DFT (r2SCAN) run on PmRhBi [No. 62] finished: volume = 23.4 Å³ per atom
r2SCAN+U run on Tl3Cr4O12 [No. 146] finished: volume = 16.3 Å³ per atom
DFT (r2SCAN) run on cobaltous carbonate [No. 167] finished: volume = 9.3 Å³ per atom [observed: volume 9.37 Å³/atom (diffraction)]
rev-vdW-DF2 run on rhombohedral dibismuth tritelluride finished: volume = 35.2 Å³ per atom [observed: volume 33.87 Å³/atom (diffraction)]
r2SCAN+U run on YCrTeO6 [P-31c] finished: volume = 12.3 Å³ per atom
DFT (r2SCAN) run on VBeSi [No. 194] finished: volume = 11.3 Å³ per atom
DFT (r2SCAN) run on AgScTe2 [P-421m] finished: volume = 26.9 Å³ per atom
r2SCAN+rVV10 run on LiBeAs [No. 129] finished: volume = 14.3 Å³ per atom [observed: volume 14.57 Å³/atom (diffraction)]